First-principles data

We ran G₀W₀@r2SCAN (with r2SCAN's spin-orbit coupling added) on pyrochlore cadmium pyroniobate and found that its calculated minimum direct band gap (G0W0+SOC) is 3.99 eV and its calculated direct QP gap minus fundamental QP gap (G_0W_0, SOC included) is 0.40 eV. When 1T-zirconium(IV) sulfide is calculated with r2SCAN+D4, the calculated band gap is 1.25 eV. In the lab, it shows a band gap of 1.82 eV. When ordered Mg$_{0.2}$Cd$_{0.8}$S [I$\bar{4}$] is calculated with r2SCAN, the ΔE$_{f}$ is -0.97 eV/atom. We ran HSE06 on Ca7CdSn16O40 [Fmm2] and found that its calculated E$_{g}$ (with SOC) is 2.99 eV, its ρ$_{calc}$ is 5.38 g/cm^3 and its signed distance to the hull of all other phases (positive above) is 79 meV/atom. We ran B3LYP on AlO$_{32}$Sn$_{15}$ [Fmmm] (remark: the magnetic order is undecided) and found that its net magnetization is 0.02 μB/atom. When Al$_{16}$Cu$_{16}$PoS$_{15}$Se$_{16}$ [C2] is calculated with r2SCANh, the net magnetization is 0.00 μB/atom. When AlCu$_{4}$ [P2$_{1}$3] is calculated with r2SCAN, the average vacancy-set energy is 0.79 eV. When B$_{2}$ReTi$_{2}$ [P4/mbm] is calculated with r2SCAN, the G is 203 GPa and the Young's modulus E is 484 GPa. When a (31$\bar{1}$)-oriented MoN$_{2}$Y surface [C2/m] is calculated with r2SCAN, the E$_{surf}$ is 1.08 J/m². We ran RPBE on the (001) surface of stannite Cu2HgSiTe4 [I-42m] (remark: relaxed again to a volume 9% larger than its try's) and found that its RPBE adsorption energy of CO is -0.46 eV. We ran r2SCAN on Al$_{3}$GePu$_{2}$ [R$\bar{3}$m] and found that its ΔE$_{f}$ is -0.52 eV/atom. We ran HSE06 on AlVO4 [P-1] and found that its energy cost of the most favourable interchange of two atoms of different species is 1.99 eV. When Ca4Ni4Ge3 [Cmcm] is calculated with r2SCAN, the bulk modulus is 74 GPa. We ran r2SCAN+rVV10 on zincblende gallium(III) phosphide (remark: no self-trapped carrier was found) and found that its self-trapping energy E$_{ST}$ of a hole is 0.00 eV. When Te$_{3}$Tl$_{5}$ [I4/mcm] is calculated with r2SCAN+rVV10, the ΔE$_{f}$ is -0.34 eV/atom. As measured, it has a formation enthalpy of -220 kJ/mol (experimental value quoted from earlier work). When V3MoRu2 [P-3m1] is calculated with r2SCAN, the volume is 13.6 Å³/atom. We ran r2SCAN on CuRh$_{3}$Sr$_{2}$ [R$\bar{3}$m] (remark: the magnetic order is undecided) and found that its maximum local magnetic moment is 0.41 μ_B, its saturation magnetization is 0.00 T, its magnitude of the spin polarisation P at the Fermi energy is 0.00 % and its magnetic energy difference ΔE = E$_{other}$ − E$_{FM}$ (lowest-energy other order) is -2 meV per magnetic atom. When rock-salt BaO [Fm-3m] is calculated with r2SCAN+rVV10, the volume is 21.0 Å³/atom. We ran r2SCAN on a (221)-oriented AlNb$_{6}$Os surface [Pm$\bar{3}$] and found that its work function Φ is 3.77 eV. We ran QSGW with the vertex on zinc-blende ZnS [F-43m] and found that its vertex-corrected QSGW band gap is 3.82 eV and its vertex-corrected QSGW direct band gap is 3.82 eV. Experiment gives it a band gap of 3.7 eV (zinc blende) and a band gap of 3.8 eV (sphalerite, p-type). We ran r2SCAN+U on BaSr2V2O8 [R-3m] and found that its calculated minimum direct energy gap is 4.29 eV and its calculated E$_{g}$ (with SOC) is 4.14 eV. When a (221)-oriented Al$_{2}$Mo$_{3}$N surface [P4$_{1}$32] is calculated with r2SCAN, the E$_{surf}$ is 1.97 J/m². When ordered MgTe$_{0.5}$Se$_{0.5}$ [R3m] is calculated with HSE06, the calculated minimum direct energy gap is 2.63 eV. We ran G₀W₀@r2SCAN (with r2SCAN's spin-orbit coupling added) on Mg3CdSe4 [Pm-3m] and found that its calculated minimum direct band gap (G0W0+SOC) is 1.57 eV and its calculated direct QP gap minus fundamental QP gap (G_0W_0, SOC included) is 0.57 eV.